DFT results

Within SevenNet-0 (machine-learned potential), BiO6ScTi2 in R3, #146 (remark: doubtful: it relaxed to a cell whose proportions differ from the given one's by over 8%) is found to have a stiffness matrix element C44 of 46.06 GPa.
Within r²SCAN, face-centered cubic Hf is found to have a stiffness matrix element C44 of 71.52 GPa, a ν_H of 0.298, a longitudinal wave speed c_L in a polycrystal of 3.581 km/s, a transverse acoustic velocity v_T in polycrystalline form of 1.920 km/s and a Debye temperature from elastic constants of 225.9 K. As measured, Hf (P63/mmc) has a Poisson's ratio of 0.3 (polycrystal, 97% Hf, 2.8% Zr) and a longitudinal speed of sound of 3840 m/s (polycrystal). As measured, Hf (hcp, P63/mmc) has a transverse speed of sound of 2000 m/s. As measured, Hf (phase not stated) has a Debye temperature of 252 K (low-temperature limit, approximate).
Within r²SCAN, Cu is found to have a stiffness matrix element C44 of 90.56 GPa. In the lab, it shows a C44 of 75.3 GPa (cubic, single crystal, 298 K, adiabatic).
Within SevenNet-0 (machine-learned potential), Cd3PbSe4 in R3m, #160 is found to have a stiffness matrix element C44 of 5.72 GPa, a ν_H of 0.394, a longitudinal wave speed c_L in a polycrystal of 3.002 km/s, a transverse acoustic velocity v_T in polycrystalline form of 1.257 km/s and a Debye temperature from elastic constants of 133.2 K.
Within GGA-PBEsol, rock salt NV is found to have a stiffness matrix element C44 of 135.2 GPa, a ν_H of 0.281, a longitudinal wave speed c_L in a polycrystal of 9.548 km/s, a transverse acoustic velocity v_T in polycrystalline form of 5.269 km/s and a Debye temperature from elastic constants of 857.8 K. When it is measured, the Debye temperature is 527 K (NaCl type, 298 K, diffraction, X-ray Debye-Waller factors). When NV (Fm-3m) is measured, the C44 is 133 GPa (film, line-focus acoustic microscopy) and the Poisson's ratio is 0.256 (film, VRH average of measured elastic constants).
Within SevenNet-l3i5 (machine-learned potential), HfTi2N3 in P-3m1 is found to have a stiffness matrix element C44 of 152.8 GPa, a ν_H of 0.289, a longitudinal wave speed c_L in a polycrystal of 7.227 km/s, a transverse acoustic velocity v_T in polycrystalline form of 3.934 km/s and a Debye temperature from elastic constants of 599.7 K.
Mo was studied in GGA-PBEsol, where its stiffness matrix element C44 equals 107.3 GPa, its ν_H equals 0.305, its longitudinal wave speed c_L in a polycrystal equals 6.585 km/s, its transverse acoustic velocity v_T in polycrystalline form equals 3.490 km/s and its Debye temperature from elastic constants equals 467.4 K. Experimentally, Mo (Im-3m) has a C44 of 110 GPa (bcc), a Poisson's ratio of 0.31 (polycrystal, arc-cast), a longitudinal speed of sound of 6.29 km/s (293 K), a transverse speed of sound of 3.35 km/s (polycrystal, 295 K) and a Debye temperature of 450 K (low-temperature value).
Hg2SSe in R3m (on the lattice of Cd2SSe) was studied in PET-OMAD-S (machine-learned potential), where its stiffness matrix element C44 equals 10.08 GPa, its ν_H equals 0.403, its longitudinal wave speed c_L in a polycrystal equals 3.081 km/s, its transverse acoustic velocity v_T in polycrystalline form equals 1.241 km/s and its Debye temperature from elastic constants equals 140.6 K.
Within MACE-MPA-0 (machine-learned potential), C6HfSi3V2 in P31m, #157 is found to have a stiffness matrix element C44 of 75.01 GPa, a ν_H of 0.315, a longitudinal wave speed c_L in a polycrystal of 7.537 km/s, a transverse acoustic velocity v_T in polycrystalline form of 3.915 km/s and a Debye temperature from elastic constants of 576.4 K.
Al3Te2S in P-3m1 was studied in SevenNet-l3i5 (machine-learned potential), where its stiffness matrix element C44 equals 40.98 GPa, its ν_H equals 0.272, its longitudinal wave speed c_L in a polycrystal equals 4.516 km/s, its transverse acoustic velocity v_T in polycrystalline form equals 2.526 km/s and its Debye temperature from elastic constants equals 299.6 K.
HfMg2O6Si in R3, #146 was studied in SevenNet-0+D3(BJ) (machine-learned potential), where its stiffness matrix element C44 equals 77.62 GPa, its ν_H equals 0.270, its longitudinal wave speed c_L in a polycrystal equals 6.894 km/s, its transverse acoustic velocity v_T in polycrystalline form equals 3.868 km/s and its Debye temperature from elastic constants equals 593.8 K.
Within MACE-MPA-0 (machine-learned potential), LaPt2Zn in P63/mmc, #194 is found to have a stiffness matrix element C44 of 27.86 GPa, a ν_H of 0.356, a longitudinal wave speed c_L in a polycrystal of 3.736 km/s, a transverse acoustic velocity v_T in polycrystalline form of 1.768 km/s and a Debye temperature from elastic constants of 220.7 K.
Within PET-OMat-S (machine-learned potential), Ca2CrO6Ti in P4/mmm, #123 is found to have a stiffness matrix element C44 of 92.43 GPa.
Within PET-OMAD-S (machine-learned potential), ordered ZnS0.5Te0.5 in P3m1, #156 is found to have a stiffness matrix element C44 of 19.84 GPa, a ν_H of 0.306, a longitudinal wave speed c_L in a polycrystal of 4.282 km/s, a transverse acoustic velocity v_T in polycrystalline form of 2.263 km/s and a Debye temperature from elastic constants of 263.0 K.
Within MACE-MPA-0 (machine-learned potential), Zr4MoN5 in R-3m is found to have a stiffness matrix element C44 of 129.0 GPa, a ν_H of 0.315, a longitudinal wave speed c_L in a polycrystal of 7.095 km/s, a transverse acoustic velocity v_T in polycrystalline form of 3.687 km/s and a Debye temperature from elastic constants of 537.8 K.
Cd2CrMnPt2 in R3m, #160 was studied in PET-OMat-S (machine-learned potential) (remark: not the ground state), where its stiffness matrix element C44 equals 19.21 GPa.
HgO6Zn5 in P3m1, #156 was studied in SevenNet-0 (machine-learned potential), where its stiffness matrix element C44 equals 22.31 GPa.
Within PET-MAD-S 1.6 (machine-learned potential), AsBInSb in R3m, #160 is found to have a stiffness matrix element C44 of 37.40 GPa, a ν_H of 0.240, a Vickers hardness H_V from an empirical formula of 6.298 GPa, a longitudinal wave speed c_L in a polycrystal of 4.576 km/s, a transverse acoustic velocity v_T in polycrystalline form of 2.677 km/s and a Debye temperature from elastic constants of 310.8 K.
Na2MgSi2O6 in R-3 was studied in MACE-MPA-0 (machine-learned potential), where its stiffness matrix element C44 equals 19.41 GPa, its ν_H equals 0.257, its longitudinal wave speed c_L in a polycrystal equals 6.056 km/s, its transverse acoustic velocity v_T in polycrystalline form equals 3.466 km/s and its Debye temperature from elastic constants equals 494.6 K.
Within MACE-MPA-0 (machine-learned potential), Ge3Si2Sn in I-4m2, #119 is found to have a stiffness matrix element C44 of 33.75 GPa.
Within SevenNet-l3i5 (machine-learned potential), Ba3TiSn2O9 in P-3m1 is found to have a stiffness matrix element C44 of 89.36 GPa.
Within MACE-MPA-0 (machine-learned potential), BaO9Ru3Sr2 in P4/mmm, #123 is found to have a stiffness matrix element C44 of 66.16 GPa, a ν_H of 0.343, a longitudinal wave speed c_L in a polycrystal of 6.124 km/s, a transverse acoustic velocity v_T in polycrystalline form of 2.997 km/s and a Debye temperature from elastic constants of 427.6 K.
Within PET-MAD-S 1.6+D3(BJ) (machine-learned potential), InBNP in P3m1 is found to have a stiffness matrix element C44 of 23.19 GPa, a ν_H of 0.322, a longitudinal wave speed c_L in a polycrystal of 6.434 km/s, a transverse acoustic velocity v_T in polycrystalline form of 3.294 km/s and a Debye temperature from elastic constants of 459.1 K.
AlGaIn2S6 in P-6m2, #187 was studied in MACE-MPA-0+D3(BJ) (machine-learned potential), where its stiffness matrix element C44 equals 38.98 GPa, its ν_H equals 0.343, its longitudinal wave speed c_L in a polycrystal equals 5.664 km/s, its transverse acoustic velocity v_T in polycrystalline form equals 2.769 km/s and its Debye temperature from elastic constants equals 337.9 K.
B2In3PSb4 in R3m, #160 was studied in MACE-MPA-0 (machine-learned potential), where its stiffness matrix element C44 equals 8.09 GPa.
Within PET-OMat-S (machine-learned potential), N2TaZr in P-6m2, #187 is found to have a stiffness matrix element C44 of 139.6 GPa, a ν_H of 0.236, a longitudinal wave speed c_L in a polycrystal of 6.762 km/s, a transverse acoustic velocity v_T in polycrystalline form of 3.974 km/s and a Debye temperature from elastic constants of 579.5 K.
Fe2O6PbTi in R3, #146 was studied in SevenNet-l3i5 (machine-learned potential), where its stiffness matrix element C44 equals 36.00 GPa, its ν_H equals 0.344, its longitudinal wave speed c_L in a polycrystal equals 5.523 km/s, its transverse acoustic velocity v_T in polycrystalline form equals 2.696 km/s and its Debye temperature from elastic constants equals 394.0 K.
Cd6S5Se in P3m1 was studied in PET-MAD-S 1.6 (machine-learned potential), where its stiffness matrix element C44 equals 12.53 GPa.
HfN8Si5 in I-4, #82 was studied in GFN1-xTB (tight binding) (remark: doubtful: the cell is unstable against strain in DFT), where its stiffness matrix element C44 equals 80.93 GPa.
AgCo2Cu2 in R-3m, #166 was studied in PET-OMat-S (machine-learned potential), where its stiffness matrix element C44 equals 37.19 GPa, its ν_H equals 0.342, its longitudinal wave speed c_L in a polycrystal equals 4.772 km/s, its transverse acoustic velocity v_T in polycrystalline form equals 2.337 km/s and its Debye temperature from elastic constants equals 334.6 K.
PbSnGe2 in R3m was studied in SevenNet-l3i5 (machine-learned potential), where its stiffness matrix element C44 equals 10.12 GPa, its ν_H equals 0.390, its longitudinal wave speed c_L in a polycrystal equals 3.182 km/s, its transverse acoustic velocity v_T in polycrystalline form equals 1.351 km/s and its Debye temperature from elastic constants equals 144.5 K.
TiAl3O6 in R3 was studied in MACE-MPA-0 (machine-learned potential), where its stiffness matrix element C44 equals 99.48 GPa.